First-principles data

## Zn₃SbI₃ (space group Pm, No. 6)
r²SCAN results
lattice parameter along the a axis: 7.213 Å
b-axis length: 4.402 Å
unit-cell edge length c: 7.560 Å

## FeSi-type RuSi
HSE06 results
lattice parameter along the a axis: 4.684 Å
calculated density: 8.349 g/cc
average nearest-neighbour interatomic distance: 2.362 Å
average distance between Si and its 13 nearest neighbours: 2.699 Å
measured: a = 4.703 Å (FeSi type), density = 8.3 g/cm³ (cubic, T^4)

## Sr₂Au₆Ge₃ (space group P31m, No. 157), Au-site Ag (AgAu) (3-fold site), 1 in 18
r²SCAN results
lattice parameter along the a axis: 7.850 Å
unit-cell edge length c: 4.516 Å
mean distance between the dopant and its 3 nearest neighbours: 2.672 Å
relative variation of the volume per atom: 0.011 %

## CsVMo₂O₈ (space group P3̄, No. 147), Mo-site W (W_{Mo}), 1 in 6
r²SCAN results
lattice parameter along the a axis: 5.709 Å
unit-cell edge length c: 8.039 Å
mean distance between the dopant and its 4 nearest neighbours: 1.776 Å
relative variation of the volume per atom: 0.636 %

## KPbIrH6 (space group P3m1)
r²SCAN results
lattice parameter along the a axis: 5.105 Å
unit-cell edge length c: 5.273 Å

## Mn₃Pt (space group Pm3̄m, No. 221)
PBEsol results
lattice parameter along the a axis: 3.592 Å
calculated density: 12.89 g/cc
average nearest-neighbour interatomic distance: 2.540 Å
minimum nearest-neighbour distance: 2.540 Å

## Mg₂ZrAu₂Ga₂ (space group C2/m, No. 12)
r²SCAN results
lattice parameter along the a axis: 7.585 Å
b-axis length: 4.370 Å
unit-cell edge length c: 8.304 Å
calculated density: 8.538 g/cc
average nearest-neighbour interatomic distance: 2.684 Å
average distance between Au and its 11 nearest neighbours: 2.896 Å

## Zr₄Ru₇Si₆ (space group Im3̄m, No. 229), Zr-site Ta (TaZr), 1 in 8
r²SCAN results
lattice parameter along the a axis: 8.007 Å
mean distance between the dopant and its 12 nearest neighbours: 2.817 Å
relative variation of the volume per atom: -0.722 %

## BaPr2CuO5 (space group P4/mbm)
PBEsol results
lattice parameter along the a axis: 6.577 Å
unit-cell edge length c: 5.811 Å

## MgHgZn₂Se₄ (space group Cm, No. 8), Hg-site Ag (AgHg), 1 in 4
r²SCAN results
lattice parameter along the a axis: 15.47 Å
b-axis length: 4.088 Å
unit-cell edge length c: 7.119 Å
mean distance between the dopant and its 4 nearest neighbours: 2.590 Å
relative variation of the volume per atom: -0.843 %

## VAu₃ (space group I4/mmm, No. 139), Au-site Ag (Ag_{Au}) (site 1 of 2), 1 in 24
r²SCAN results
lattice parameter along the a axis: 4.130 Å
unit-cell edge length c: 7.918 Å
mean distance between the dopant and its 12 nearest neighbours: 2.877 Å
relative variation of the volume per atom: 0.005 %

## La₂CoPtGe₄ (space group Amm2, No. 38)
PBEsol results
lattice parameter along the a axis: 4.307 Å
b-axis length: 4.298 Å
unit-cell edge length c: 16.96 Å
calculated density: 8.701 g/cc
average nearest-neighbour interatomic distance: 2.581 Å
minimum nearest-neighbour distance: 2.297 Å

## Ca2Zn3 (space group P4/mbm)
PBEsol results
lattice parameter along the a axis: 7.013 Å
unit-cell edge length c: 4.553 Å

## Fe3Co5 (space group R-3m)
r²SCAN results
lattice parameter along the a axis: 3.999 Å
unit-cell edge length c: 19.59 Å

## Ti₂FeIr (space group Fm3̄m, No. 225), Fe-site Ru (RuFe), 1 in 8
PBEsol results
lattice parameter along the a axis: 6.046 Å
mean distance between the dopant and its 8 nearest neighbours: 2.647 Å
relative variation of the volume per atom: 0.676 %

## MnAl (space group Pm-3m), Pt substituting for Mn, 25% Pt
r²SCAN results
lattice parameter along the a axis: 3.042 Å
mean distance between the dopant and its 8 nearest neighbours: 2.635 Å

## ZnWO4 (space group P2/c), Re substituting for Zn, 1 in 4
r²SCAN results
lattice parameter along the a axis: 4.659 Å
b-axis length: 5.709 Å
unit-cell edge length c: 5.003 Å
mean distance between the dopant and its 6 nearest neighbours: 2.038 Å
relative variation of the volume per atom: 0.504 %

## SrPtH₄ (space group Immm, No. 71), Pt-site Ag (AgPt), 1 in 6
r²SCAN results
lattice parameter along the a axis: 4.253 Å
b-axis length: 4.965 Å
unit-cell edge length c: 7.043 Å
mean distance between the dopant and its 4 nearest neighbours: 1.684 Å
relative variation of the volume per atom: 0.504 %

## purple plague (AuAl₂) (space group Fm3̄m, No. 225), Au-site Ni (NiAu), 1 in 8
r²SCAN results
lattice parameter along the a axis: 5.963 Å
mean distance between the dopant and its 8 nearest neighbours: 2.440 Å
relative variation of the volume per atom: -2.112 %

## Sn₂OF₅ (space group C2/m, No. 12)
HSE06 results
lattice parameter along the a axis: 9.258 Å
b-axis length: 6.698 Å
unit-cell edge length c: 8.454 Å
β (conventional cell): 116.6 deg
measured: a = 9.16, b = 6.643, c = 8.339 Å (293 K, diffraction structure refinement, on the paper's own axes)

## Hf3Sn2S5Se5 (space group P3m1)
r²SCAN+rVV10 results
lattice parameter along the a axis: 3.711 Å
unit-cell edge length c: 30.38 Å

## Ni₉In₂Sn (space group P4/mmm, No. 123), Ni-site Pd (PdNi) (site 1 of 4), 1 in 36
r²SCAN results
lattice parameter along the a axis: 3.712 Å
unit-cell edge length c: 11.08 Å
mean distance between the dopant and its 12 nearest neighbours: 2.666 Å
relative variation of the volume per atom: 0.865 %

## AgGaTe2 (space group I-42d), Cr substituting for Ag, 1 in 8
r²SCAN results
lattice parameter along the a axis: 6.359 Å
unit-cell edge length c: 12.13 Å
mean distance between the dopant and its 4 nearest neighbours: 2.755 Å
relative variation of the volume per atom: 0.009 %

## TiAl₂ (space group I4/mmm, No. 139)
r²SCAN results
lattice parameter along the a axis: 2.888 Å
unit-cell edge length c: 11.48 Å

## Ba₃Mg₄Zn₄ (space group I4̄2m, No. 121)
r²SCAN results
lattice parameter along the a axis: 8.629 Å
unit-cell edge length c: 8.629 Å

## Al5P4Sb (space group Cm), Ga substituting for Al (site 5 of 5), 1 in 25
r²SCAN results
lattice parameter along the a axis: 13.15 Å
b-axis length: 3.966 Å
unit-cell edge length c: 9.721 Å
mean distance between the dopant and its 4 nearest neighbours: 2.475 Å
relative variation of the volume per atom: -0.065 %

## Cu3Au-type Ni₃In, Ni-site Be (BeNi), 1 in 24
r²SCAN results
lattice parameter along the a axis: 3.693 Å
mean distance between the dopant and its 12 nearest neighbours: 2.586 Å
relative variation of the volume per atom: -0.466 %

## Cd₅STe₄ (space group Cm, No. 8), Te-site Bi (BiTe) (site 2 of 2), 1 in 12
r²SCAN results
lattice parameter along the a axis: 7.878 Å
b-axis length: 22.70 Å
unit-cell edge length c: 4.527 Å
mean distance between the dopant and its 4 nearest neighbours: 2.843 Å
relative variation of the volume per atom: 0.421 %

## CaAl₂O₄ (space group P2₁/m, No. 11), O-site P (PO) (site 2 of 4), 3.12% P
r²SCAN results
lattice parameter along the a axis: 5.572 Å
b-axis length: 3.847 Å
unit-cell edge length c: 7.158 Å
mean distance between the dopant and its 4 nearest neighbours: 2.235 Å
relative variation of the volume per atom: 3.961 %

## Au4Hf2ZrSn4 (space group Fmm2), Bi substituting for Sn (site 1 of 2), 1 in 12
r²SCAN results
lattice parameter along the a axis: 9.129 Å
b-axis length: 9.120 Å
unit-cell edge length c: 12.81 Å
mean distance between the dopant and its 4 nearest neighbours: 2.878 Å
relative variation of the volume per atom: 0.653 %

## Ti₂Pt₉Pd (space group P4/mmm, No. 123), Pt-site Ag (AgPt) (site 2 of 4), 1 in 18
r²SCAN results
lattice parameter along the a axis: 3.919 Å
unit-cell edge length c: 11.87 Å
mean distance between the dopant and its 12 nearest neighbours: 2.812 Å
relative variation of the volume per atom: 0.608 %

## La₅SiTe₄ (space group I4/m, No. 87), La-site Y (YLa) (next to 2 Si and 4 Te), 1 in 20
r²SCAN results
lattice parameter along the a axis: 10.20 Å
unit-cell edge length c: 6.432 Å
mean distance between the dopant and its 6 nearest neighbours: 3.145 Å
relative variation of the volume per atom: -0.712 %